First-principles data

AFQMC gives AlGeP (#156) an E_coh of 4.163 eV atom⁻¹.
rVV10 gives ZrTaSnS6 (#156) (under an applied pressure of 3 GPa) (remark: without LO-TO splitting) a highest phonon wavenumber at q = 0 (without LO–TO splitting) of 364 1/cm.
r2SCAN meta-GGA gives Ba4As9P3 (#1) an average volume per atom of 28.1 A^3/atom.
HSE06 hybrid DFT predicts that ZnY3N (#221) has a frequency of the lowest Γ-point optical mode (negative values denote imaginary frequencies) of 96.05 1/cm.
MACE-MPA-0 (machine-learned potential) predicts that CuZn2Al6 (P-62m) has an incompressibility of 43 GPa.
r2SCAN meta-GGA predicts that Zr3TiV2C6 (#156) has an average volume per atom of 11.2 A^3/atom.
GGA-PBEsol gives In2Al2P3As (R3m) (-1% uniaxial strain along [0001]) a frequency of the lowest Γ-point optical mode (negative values denote imaginary frequencies) of 40.60 1/cm.
r2SCAN+SOC predicts that epsilon-tantalum nitride (#189) has a near-Fermi-level density of states (DOS, window half-width ≈ 0.2 eV) of 0.088 states/eV per atom.
PET-OMat-S (machine-learned potential) predicts that Ti3Mn2Fe (#123) ((001) in-plane biaxial strain of +3%, no out-of-plane cell relaxation) (remark: without LO-TO splitting) has a highest phonon wavenumber at q = 0 (without LO–TO splitting) of 298 1/cm.
r2SCAN+rVV10 gives SnCu (#166) an average volume per atom of 18.4 A^3/atom. In the lab, SnCu (P63/mmc) shows a volume of 19.33 Å³/atom (diffraction).
rev-vdW-DF2 gives Ga2Al (#123) an average volume per atom of 18.8 A^3/atom.
GGA-PBEsol predicts that BaSr2HfSn2O9 (P3m1) has a formation enthalpy of -2.67 eV atom⁻¹.
GGA-PBEsol gives In2NAs (#115) (-2.4% biaxial strain parallel to (001)) (remark: doubtful) a phonon resistivity ρ_ph perpendicular to c at T = 300 K of 132.9 micro-ohm cm, a c-axis electron-phonon resistivity at 300 K of 209.9 micro-ohm cm, a λ_e-ph of 0.555 and a 300 K electron mean free path of 5.930 nm.
rVV10 gives TaRe2S5Se (#156) (remark: without LO-TO splitting) a highest phonon wavenumber at q = 0 (without LO–TO splitting) of 375 1/cm.
r2SCAN meta-GGA predicts that Cd3Zn4O7 (#160) has a formation enthalpy of -1.38 eV atom⁻¹.
PET-OMAD-S (machine-learned potential) gives TiRuCN (#166) an average volume per atom of 9.7 A^3/atom.
DFT-LDA gives Hg2Zn4S5Se (R3m) (-1% biaxial strain in the (0001) plane) an average volume per atom of 20.8 A^3/atom.
HSE06 hybrid DFT predicts that La2NiCu (#38) has a calculated electronic band gap of 0.00 eV.
optB88-vdW predicts that LaScCS (#160) (remark: doubtful: the gap is so narrow that the bands may be inverted) has a reciprocal of the direction-averaged inverse hole effective mass of 0.470 m_0.
DFT-LDA predicts that Cd2HgZnTe4 (#115) has a formation enthalpy of -0.28 eV atom⁻¹.
GGA-PBEsol gives Zr2PdAs3 (P-4m2) an incompressibility of 133 GPa.
DFT-LDA gives Sr2TeBr2 (#166) a reciprocal of the direction-averaged inverse hole effective mass of 0.614 m_0, a G_VRH of 10.04 GPa, an E_VRH of 25.95 GPa, a C11 of 47.32 GPa and a C12 of 14.65 GPa.
GGA-PBEsol predicts that Hg2TeS (#115) has an average volume per atom of 29.9 A^3/atom.
r2SCAN meta-GGA gives LaPtAs (#194) an average volume per atom of 22.6 A^3/atom.